Calculated properties

formula; space group; system; theory; result; experiment
ScCd3AlO6; R3m; at 8 GPa; HSE06; theoretical smallest direct gap 2.218 eV; -
ZnV2O6 (zinc metavanadate); C2; -; LDA; theoretical smallest direct gap 2.575 eV; ZnV2O6 (C2/m): smallest direct gap 2.6 eV (powder, diffuse reflectance)
CdAlSiN3; P21; +3% biaxial strain in the (100) plane, other dimensions held; HSE06; "theoretical smallest direct gap 3.725 eV; ΔE vs. the undeformed cell 28.67 meV per atom; average of the two in-plane principal stresses (tension taken as positive) 12.79 GPa"; -
Al2SeSTe; Cc; -; HSE06; theoretical smallest direct gap 3.566 eV; -
Mg3Cd3Se2Te4; P3m1; +1% biaxial strain in the (0001) plane, other dimensions held; PBEsol+D3(BJ); theoretical smallest direct gap 0.840 eV; -
Mg2Zn4S5Se; P3m1; -; HSE06; theoretical smallest direct gap 2.867 eV; -
Cd2GeSiN4; I-4; on the lattice of Zn2GeSiN4; GW (G0W0@r2SCAN); theoretical smallest direct gap 3.808 eV; -
SrPbSe2; R-3m; -; HSE06; theoretical smallest direct gap 2.134 eV; -
CuInSnS4; I-4; -; PBEsol; theoretical smallest direct gap 0.611 eV; CuInSnS4 (I-4): band gap 1.4 eV (nanostructure, UV-vis absorption)
ZrTi2GeO8; I-4; -; PBEsol0; theoretical smallest direct gap 5.008 eV; -
antifluorite dicalcium germanide; -; +0.75% biaxial strain in the (001) plane; HSE06; theoretical smallest direct gap 1.070 eV; -
CsLi2F3; Immm; -; GW (G0W0@r2SCAN); theoretical smallest direct gap 11.32 eV; -
Sr2H2BrI; P4mm; -; HSEsol; "theoretical smallest direct gap 4.330 eV; hole effective mass (harmonic mean over directions) 0.613 m₀"; -
HgPtCl6; C2/m; +1.5% uniaxial strain along [001]; vdW-DF; theoretical smallest direct gap 1.039 eV; -
Hf3Ge3N8; R-3m; -; HSE06; theoretical smallest direct gap 2.747 eV; -
AlB2N3; Cmc21; at 4 GPa; PBEsol; theoretical smallest direct gap 4.279 eV; -
InSbGeTe4; R3m; -2% biaxial strain in the (0001) plane; TASK; theoretical smallest direct gap 0.837 eV; -
Zn2SSe; P-4m2; at 3 GPa; r2SCAN0; theoretical smallest direct gap 3.848 eV; -
Y2Sc2AlN5; R-3m; -; HSE06; theoretical smallest direct gap 2.239 eV; -
Be2CdPbSe4; I-4; -; HSE06; theoretical smallest direct gap 2.313 eV; -
AlPS2Se2; C2; -; B1WC; theoretical smallest direct gap 2.856 eV; -
C5Si3; Pm; -; HSE06; theoretical smallest direct gap 2.923 eV; -
Ga7As6Sb; I-4m2; -; HSE06; theoretical smallest direct gap 1.034 eV; -
pseudocubic Si3P4; P-43m; +1.5% biaxial strain in the (110) plane, other dimensions held; HSE06; theoretical smallest direct gap 1.126 eV; -
Ga3AlP3N; Amm2; -; HSE06; theoretical smallest direct gap 0.235 eV; -
NaLiTa2S4; P-3m1; -1% biaxial strain in the (0001) plane; SCAN; theoretical smallest direct gap 1.718 eV; -
CsMgAgO2; Cmme; -; HSE06; theoretical smallest direct gap 2.543 eV; -
Li5H4F; C2/m; -; HISS; theoretical smallest direct gap 5.951 eV; -
ordered Mg0.4Zn0.6S; R3m; -; B3PW91; theoretical smallest direct gap 3.843 eV; -
InGa3P2As2; P3m1; at 2 GPa; LDA; theoretical smallest direct gap 0.645 eV; -
K3AuO; Pm-3m; -; B1WC; theoretical smallest direct gap 1.630 eV; -
Ga6Se5S; P3m1; at 3 GPa; HISS; theoretical smallest direct gap 2.301 eV; -